Simulation summary

According to PET-OMat-S (machine-learned potential), K₅CuP₂ [#166] has a C44 of 12.71 GPa, a νH of 0.238, a polycrystalline longitudinal sound velocity of 4.007 km/s, a polycrystalline shear wave velocity of 2.350 km/s and a θD^el of 250.1 K. According to PBEsol, NiGeO₂ [#1] has a formation energy per atom of -1.0 eV atom⁻¹. According to r2SCAN0, Sc₂Sn₂O₇ [#227] has a calculated minimum direct energy gap of 5.684 eV. At the MACE-MPA-0 (machine-learned potential) level, MnAu₁₄Sn [#123] (remark: without LO-TO splitting) shows an ω_max(Γ) of 140 cm⁻¹. According to r2SCAN, Co2Rh3NiAl6 [Pm] has a formation energy per atom of -0.9 eV atom⁻¹. According to HSE06, rhombohedral BaBiO3 [R-3] (+1.2% shear strain between [0001] and [11-20]) has a shear stress component of 0.375 GPa. At the r2SCAN+D4 level, beryllium peroxide [#205] shows a conduction-band effective mass of 1.74 m0. According to LDA+SOC, Sc₄CoAg₃ [#123] (+2.4% [001] uniaxial strain) has a density of states within about 0.2 eV of the Fermi energy of 0.949 states/eV per atom and a maximum spin magnetic moment on a single atom of 0.001 μB. At the HSE06 level, YbZn₂P₂ [#164] (remark: doubtful) shows a calculated minimum direct energy gap of 1.523 eV. At the PBEsol level, NaSc₂BiO₆ [#146] (remark: without LO-TO splitting) shows an ω_max(Γ) of 646 cm⁻¹. According to GW (G₀W₀@r2SCAN), ordered In₀.₇₅Ga₀.₂₅Se [#160] has a calculated minimum direct energy gap of 1.372 eV. At the r2SCAN+rVV10 level, MgMn₂Cl₆ [#12] (remark: not the ground state) shows a bulk elastic modulus of 24 GPa. According to rVV10, C₄H₆I₂N₂Zn [#63] (P = 2 GPa) (remark: doubtful) has an orientationally averaged effective hole mass (harmonic average) of 0.857 m0. At the HLE16 level, PbHfS3 [Pm-3m] shows a calculated bandgap energy of 1.1 eV. According to GW (G₀W₀@r2SCAN), ZrSnPt₂Se₈ [#1] (-2% biaxial strain parallel to (001)) has a calculated bandgap energy of 1.0 eV. At the HSEsol level, FeCuGe [#63] shows a net magnetization of 0.0 μB/atom. According to SOGGA, CdSnGePAs [#1] has a density of states within about 0.2 eV of the Fermi energy of 0.105 states/eV per atom. At the r2SCAN level, K₂TeO₂F₄ [#87] shows a C33 of 36.38 GPa, a C44 of 7.49 GPa, a νH of 0.312, a polycrystalline longitudinal sound velocity of 2.981 km/s, a polycrystalline shear wave velocity of 1.559 km/s and a θD^el of 202.2 K. At the SevenNet-l3i5 (machine-learned potential) level, PdPt₃Sn₈ [#221] shows a formation energy per atom of -0.4 eV atom⁻¹. According to r2SCAN, Fe₂CoNiGe₈ [#71] has a net magnetization of 0.1 μB/atom. According to r2SCAN, V₅Co [#65] (+0.75% biaxial strain parallel to (001)) has an atomic volume of 13 Å³/atom. According to r2SCAN, SrZnO2 [R-3m] (+2% biaxial strain in the (10-10) plane) has a conduction-band effective mass of 0.52 m0. According to EAM (force field), Fe4Cu3Pt2 [Imm2] (remark: doubtful: it relaxed to a cell whose proportions differ from the given one's by over 8%) has an atomic volume of 12 Å³/atom. According to r2SCAN, HfTi₄MoSi₄ [#83] (+1.2% [110] uniaxial strain) has an atomic volume of 15 Å³/atom. According to MACE-MPA-0 (machine-learned potential), TiNbSi₄ [#22] (-1.2% [010] uniaxial strain) has an atomic volume of 14 Å³/atom. At the r2SCAN+SOC level, ScFeC₂ [#38] shows a density of states within about 0.2 eV of the Fermi energy of 0.422 states/eV per atom, a maximum spin magnetic moment on a single atom of 1.564 μB and a maximum on-site orbital magnetic moment (absolute value) of 0.034 μB. According to MS-B86bl, orthorhombic tridymite (silica) [#20] has an atomic volume of 16 Å³/atom. When SiO2 (C2221) is measured, the volume is 15.08 Å³/atom (diffraction). At the TM level, Ta₂Pt₂S₆TeSe [#8] shows a density of states within about 0.4 eV of the Fermi energy of 0.408 states/eV per atom. According to SCAN+rVV10, In₂CdTe₂ [#11] has a calculated bandgap energy of 0.0 eV. At the vdW-DF3-opt1 level, CrB-type YGe [Cmcm] shows an atomic volume of 22 Å³/atom. According to PBEsol, Au₇Ag₂ [#162] has a softest optical mode frequency at q = 0 (negative if unstable) of 46.64 cm⁻¹. At the PBEsol level, SrCu₂O₄ [#88] (applied [110]–[001] shear of +2.4%) (remark: doubtful: two programs disagree under PBEsol) shows an orientationally averaged effective hole mass (harmonic average) of 5.239 m0.